Calculated properties

When BaPS3 (P21/c) is measured, the band gap is 4.3 eV (powder, 295 K, UV-vis diffuse reflectance).
Q: What does HSE06 give for monoclinic BaPS3 [P2_1/c, no. 14]?
A: The computed lowest direct bandgap is 4.27 eV.

When Ba2BiTaO6 (R-3) is measured, the band gap is 3.2 eV (film, 40 nm, optical absorption).
Q: What does r2SCANh give for Ba2BiTaO6 [C2/m]?
A: The computed lowest direct bandgap is 3.54 eV, the calculated density is 8.06 g cm⁻³ and the E_hull (compound itself excluded from the hull) is 15 meV/atom.

Task: estimate the HSE06 result for monoclinic Bi2AgNa3O6 [C2, no. 5].
Answer: computed lowest direct bandgap 2.59 eV and calculated density 6.86 g cm⁻³

Q: What does HSE06 give for monoclinic Th2KSbTe3 [Cc, no. 9]?
A: The computed lowest direct bandgap is 1.10 eV.

Task: estimate the HSE06 result for monoclinic TaLaRa2O6 [C2/m, no. 12].
Answer: computed lowest direct bandgap 5.06 eV and calculated density 8.66 g cm⁻³

Task: estimate the HSE06 result for orthorhombic V2TeSeI2 [Imm2, no. 44].
Answer: computed lowest direct bandgap 0.98 eV

Q: What does HSE06 give for trigonal Mo3W3K2Se6 [P31m, no. 157]?
A: The computed lowest direct bandgap is 0.68 eV.

Q: What does HSE06 give for orthorhombic Na3La2B3O9 [Amm2, no. 38]?
A: The computed lowest direct bandgap is 5.49 eV.